DFT results

In the lab, unstrained SrTiO3 (Pm-3m) shows a smallest direct gap of 3.74 eV (photoelectrolysis quantum efficiency).
Task: estimate the hybrid DFT (HSE06) result for SrTiO3 (space group P63/mmc) (+3.6% biaxial strain in the (0001) plane).
Answer: theoretical lowest direct bandgap 2.982 eV

Experiment gives unstrained C (diamond, Fd-3m) a smallest direct gap of 7.4 eV (298 K).
Q: What does DFT (LDA) give for carbon (C) (space group No. 206) (+2.4% biaxial strain in the (110) plane, other dimensions held)?
A: The theoretical lowest direct bandgap is 2.584 eV.

Task: estimate the DFT (r2SCAN) result for BaS2 (space group I4/mmm).
Answer: theoretical lowest direct bandgap 1.719 eV

Measurements on unstrained GaN (hexagonal, P63mc) find a band gap of 3.44 eV (298 K).
Task: estimate the GW (G0W0@PBE) result for gallium nitride (GaN) (+1.5% biaxial strain in the (11-20) plane).
Answer: theoretical lowest direct bandgap 2.426 eV

Q: What does DFT-PBEsol give for Zr2PbBaO6 (space group No. 8)?
A: The theoretical lowest direct bandgap is 3.762 eV.

As measured, SrHfO3 (Pnma) has a band gap of 6.1 eV (film, spectroscopic ellipsometry).
Q: What does DFT-PBEsol give for cubic strontium hafnate (space group No. 221) (at 5 GPa)?
A: The theoretical lowest direct bandgap is 3.892 eV.

Q: What does GLLB-SC give for HfPN3 (space group No. 38)?
A: The theoretical lowest direct bandgap is 2.416 eV.

When unstrained SiO2 (P42/mnm) is measured, the optical gap is 8.75 eV (single crystal, 290 K, optical absorption threshold).
Q: What does HSE06@PBE give for stishovite (SiO2) (space group P42/mnm) (+2.4% uniaxial strain along [110])?
A: The theoretical lowest direct bandgap is 6.935 eV.

Task: estimate the HSE06+D3(BJ) result for CdZnO2 (space group P3m1) (-2.25% biaxial strain in the (0001) plane).
Answer: theoretical lowest direct bandgap 1.079 eV

Task: estimate the DFT-PBE result for AlInO3 (space group No. 12).
Answer: theoretical lowest direct bandgap 2.420 eV

Q: What does HSE06@PBE give for Al2InN3 (space group No. 156)?
A: The theoretical lowest direct bandgap is 2.432 eV.

Q: What does GW (G0W0@PBE) give for PbCaF4 (space group No. 123)?
A: The theoretical lowest direct bandgap is 7.269 eV.

Task: estimate the PBE+D3 result for CuRb2SbCl6 (space group No. 164).
Answer: theoretical lowest direct bandgap 1.742 eV

Experimentally, InAs (wurtzite, P63mc) has a band gap of 0.48 eV (nanostructure, 10 K, polarized photocurrent spectroscopy).
Q: What does hybrid DFT (HSE06) give for wurtzite InAs (space group P63mc) (at 3 GPa)?
A: The theoretical lowest direct bandgap is 0.494 eV.

Task: estimate the HSE06@PBE result for Ga4TeSeS2 (space group No. 156).
Answer: theoretical lowest direct bandgap 1.006 eV

When MgTe (P63mc) is measured, the band gap is 3.49 eV (β, wurtzite, direct).
Q: What does GW (G0W0@PBE) give for wurtzite MgTe (space group P63mc)?
A: The theoretical lowest direct bandgap is 3.708 eV.

Q: What does hybrid DFT (HSE06) give for Na3PAs2Cl2 (space group No. 42) (on the lattice of Na3PAs2Br2)?
A: The theoretical lowest direct bandgap is 1.465 eV.

Q: What does HSE06@PBE give for ordered Hf0.5Zr0.5O2 (space group No. 7)?
A: The theoretical lowest direct bandgap is 6.305 eV.

Task: estimate the hybrid DFT (HSE06) result for GaBaGeH (space group No. 156) (on the lattice of SrGaGeH).
Answer: theoretical lowest direct bandgap 1.276 eV

Task: estimate the DFT-PBE result for ordered In0.5Al0.5Sb (space group No. 156).
Answer: theoretical lowest direct bandgap 0.178 eV

Task: estimate the HSE06@PBE result for ZrSiC2 (space group No. 156).
Answer: theoretical lowest direct bandgap 1.513 eV

Q: What does hybrid DFT (HSE06) give for a sheet of platinum disulfide (PtS2)?
A: The theoretical lowest direct bandgap is 2.848 eV.

Task: estimate the DFT-PBE result for WZrLi2O6 (space group No. 146).
Answer: theoretical lowest direct bandgap 3.394 eV

Q: What does DFT-PBEsol give for ordered In0.25Al0.75N (space group No. 8) (-1% uniaxial strain along [001])?
A: The theoretical lowest direct bandgap is 2.253 eV.

Q: What does DFT-PBE give for SbBO3 (space group P21/m)?
A: The theoretical lowest direct bandgap is 3.993 eV.

As measured, unstrained Si3N4 (P31c) has an optical gap of 5.6 eV (powder, diffuse reflectance edge).
Task: estimate the HSE06@PBE result for alpha-silicon nitride (space group No. 159) (+1.5% biaxial strain in the (0001) plane).
Answer: theoretical lowest direct bandgap 5.881 eV

Q: What does DFT-PBE give for Hf3SiO8 (space group No. 215) (on the lattice of Hf3TiO8)?
A: The theoretical lowest direct bandgap is 4.143 eV.

When SiC (3C, F-43m) is measured, the smallest direct gap is 6.0 eV (298 K).
Task: estimate the DFT-PBE result for 4H-silicon carbide (started as P63mc).
Answer: theoretical lowest direct bandgap 3.353 eV

Experimentally, Ta2O5 (Amm2) at ambient pressure has a band gap of 4.0 eV (powder, diffuse reflectance).
Q: What does DFT-PBE give for tantalum pentoxide (Ta2O5) (space group No. 139) (at 7.5 GPa)?
A: The theoretical lowest direct bandgap is 1.843 eV.

Task: estimate the DFT (LDA) result for Mo2SSeTe2 (space group P3m1) (+0.75% biaxial strain in the (0001) plane).
Answer: theoretical lowest direct bandgap 0.327 eV

Experiment gives Ga0.5Al1.5O3 (alloy, R-3c) a band gap of 7.88 eV (film, XPS energy-loss onset).
Task: estimate the PBE0@PBE result for ordered Ga0.5Al1.5O3 (space group No. 146).
Answer: theoretical lowest direct bandgap 7.086 eV

In the lab, unstrained FeAsS (P21/c) shows a band gap of 0.78 eV.
Task: estimate the optB88-vdW result for arsenopyrite (iron arsenic sulfide) (-1% biaxial strain in the (100) plane).
Answer: theoretical lowest direct bandgap 1.005 eV